First-principles data

Compound & Space group & System & expt. & Method & Remark & Result \\
\hline
YAlO3 & R-3c & - & YAlO3 (P63/mmc): volume 12.34 Å³/atom (diffraction) & PBEsol & - & volume 10 Å³ per atom \\
MnCdTe$_{2}$ & R3m, #160 & - & - & SevenNet-l3i5 (machine-learned potential) & not the ground state & shear modulus (Hill average) 11.16 GPa; Young's modulus (Hill average) 30.49 GPa; elastic constant C11 54.03 GPa; elastic constant C12 30.66 GPa; elastic constant C13 27.92 GPa; elastic constant C33 60.77 GPa \\
NbZrN$_{2}$ & P$\bar{6}$m2, #187 & - & - & SevenNet-l3i5 (machine-learned potential) & without LO-TO splitting & top optical phonon 725 cm⁻¹ \\
SnPbO$_{2}$ & P4/nmm, #129 & - & - & vdW-DF-C09 & - & calculated band gap 0.5 eV \\
GeSb$_{2}$S$_{2}$Te$_{2}$ & - & freestanding sheet, in-plane ε$_{xx}$ = ε$_{yy}$ = +0.8% & - & HSE06@PBE & - & calculated smallest direct gap 1.451 eV \\
Zr$_{3}$Si$_{3}$N$_{8}$ & R3, #146 & biaxial ε$_{∥}$ = +2.4%, (0001) plane & - & PBEsol & - & calculated band gap 2.4 eV \\
ordered Cd$_{0.875}$Hg$_{0.125}$Se & Cm, #8 & - & - & SevenNet-0 (machine-learned potential) & - & volume 30 Å³ per atom \\
NaRbS & P4/nmm, #129 & - & - & HSE06+D3(BJ) & - & calculated band gap 3.5 eV \\
GaAg$_{6}$Sb & Pmm2, #25 & - & - & rSCAN & - & calculated band gap 0.0 eV \\
VKTeO$_{4}$ & P6$_{3}$, #173 & - & - & PBE+U & - & volume 19 Å³ per atom \\
CdS & P6$_{3}$mc, #186 & - & CdS (sphalerite, F-43m): band gap 2.42 eV (298 K) & MS2 & - & calculated smallest direct gap 1.506 eV \\
Ni$_{2}$Hf$_{3}$Si$_{3}$ & Cmcm, #63 & biaxial ε$_{∥}$ = -3%, (001) plane & - & r2SCAN & - & density of states within about 0.4 eV of the Fermi level 0.481 states/eV per atom \\
AlN & F$\bar{4}$3m, #216 & biaxial ε$_{∥}$ = +0.8%, (001) plane & - & PBEsol & - & energy relative to the unstrained cell 1.067 meV/atom; mean in-plane stress, positive in tension 2.090 GPa \\
ordered In$_{0.75}$Ga$_{0.25}$Sb & P$\bar{4}$3m, #215 & - & - & MACE-MPA-0+D3(BJ) (machine-learned potential) & - & lowest optical phonon at the zone centre (negative if imaginary) 38.99 cm⁻¹ \\
In$_{2}$NAs & P3m1, #156 & biaxial ε$_{∥}$ = -1.5%, (0001) plane & - & PET-OMat-S (machine-learned potential) & - & energy relative to the unstrained cell 3.233 meV/atom; mean in-plane stress, positive in tension -1.547 GPa \\
La3FeAl2O9 & P4/mmm & -3.6% biaxial strain in the (001) plane & - & PET-OMat-S (machine-learned potential) & - & energy relative to the unstrained cell 36.59 meV/atom; mean in-plane stress, positive in tension -15.89 GPa \\